Calculated properties

ordered Ta0.1Nb0.9 [P4/mmm], (001) plane strained biaxially by +1% by DFT (PBEsol) -> volume per atom 17.6 Å^3/atom
α-UCdO4, (0001) plane strained biaxially by +4.5% by MACE-MPA-0+D3(BJ) (machine-learned potential) -> volume per atom 13.2 Å^3/atom [experiment: unstrained UCdO4 (Cmmm): volume = 14.09 Å³/atom (diffraction)]